Computed values

crystal & space group & case & method & remark & magnetic moment [μB/atom] & observed \\
\hline
tetragonal Rh4CoAl5 & P4/mmm, #123 & - & r2SCAN & - & 0.05 & - \\
EuHg & Pm-3m & - & HISS & - & 3.56 & - \\
monoclinic MnSe2O5 & C2/c, #15 & - & r2SCAN & - & 0.62 & - \\
monoclinic Y5Ru2O12 & C2/m, #12 & - & HSE06 & - & 0.26 & - \\
tetragonal FeIr3Ga2 & P4/mmm, #123 & (101) surface, 5.7 Å film & HSE06 & - & 0.72 & - \\
rocksalt neptunium monosulfide & - & (001) surface, 13.5 Å film & r2SCAN & - & 2.13 & - \\
YMnAu4 & - & (110) film, about 8 Å thick, with Pd for the outermost Au & r2SCAN & - & 0.77 & - \\
In2TiFCl4 & P4/mmm & - & mBEEF & - & 0.12 & - \\
orthorhombic GdSI & Pmmn, #59 & - & rVV10 & - & 2.33 & - \\
rhombohedral RuRh2Co & R-3m, #166 & (11-20) surface, 7.9 Å film & PBEsol & - & 0.45 & - \\
Cr3CAs & Cmcm & (110) surface, 5.6 Å film & HSE06 & not the ground state & 1.80 & - \\
orthorhombic barium ruthenate & Imma, #74 & - & r2SCAN & doubtful & 0.42 & BaRuO3 (3C cubic perovskite, Pm-3m): saturation moment per atom 0.16 μB \\
tetragonal Fe4Co3Pd & I4/mmm, #139 & (100) surface, 5.8 Å film & r2SCAN & - & 2.27 & - \\
trigonal CoPd & P-3m1, #164 & (10-10) surface, 6.8 Å film & WC & - & 1.05 & - \\
tetragonal Zr4VCN4 & I4mm, #107 & (110) surface, 9.0 Å film & HSE06 & - & 0.23 & - \\
tetragonal NiTaO4 & I4_1md, #109 & (110) surface, 9.3 Å film & HSE06 & - & 0.17 & - \\
orthorhombic cobalt tellurite & Pnma, #62 & (001) surface, 10.5 Å film & r2SCAN+rVV10 & not the ground state & 0.60 & - \\
orthorhombic HfTiV2O8 & Cmmm, #65 & (100) surface, 9.7 Å film & HSE06 & - & 0.17 & - \\
tetragonal Ba2CoN2 & I4/mmm, #139 & (001) surface, 6.3 Å film & HSE06 & - & 0.20 & - \\
tetragonal PrAlGe & I4_1md, #109 & - & PBEsol & - & 0.75 & net moment 0.767 μB/atom (along c, at a low temperature, from the magnetisation, on a single crystal) \\
Ni4Au3 & I4/mmm & (100) surface, 5.5 Å film & PBEsol & - & 0.39 & - \\
monoclinic NbCr2Se6 & C2/m, #12 & sheet, 1 layer & r2SCAN+rVV10 & - & 0.60 & - \\
RaCrS2 & - & (001) film, about 9 Å thick (on the ordered crystal's own axes), with Se for the outermost S & HSEsol & - & 1.00 & - \\
monoclinic PdNi & C2/m, #12 & (001) surface, 17.3 Å film & PBEsol & - & 0.52 & - \\
TiSiSb & - & (100) film, about 9 Å thick (on the ordered crystal's own axes), with V for the outermost Ti & PBEsol & - & 0.15 & - \\
Fe2Co3Pt4 & C2/m & - & EV93 & - & 1.43 & - \\
orthorhombic Pt2Co5Cu & Cmmm, #65 & - & HSE06 & doubtful: it relaxed to a cell whose proportions differ from the given one's by over 8% & 1.43 & - \\
half-Heusler TmAuSn & - & - & PBEsol+SOC & - & 0.45 & - \\
orthorhombic Co2VSiGe & Cmcm, #63 & - & MS-PBEl & - & 0.48 & - \\
hexagonal CoCu2 & P-6m2, #187 & (11-20) surface, 3.7 Å film & r2SCAN & - & 0.65 & - \\
ErSeI & Pmmn & sheet, 2 layers & HSE06+D3(BJ) & not the ground state & 1.00 & - \\
MnAlSi & Pnma & (010) surface, 4.5 Å film & HSE06 & doubtful & 0.75 & - \\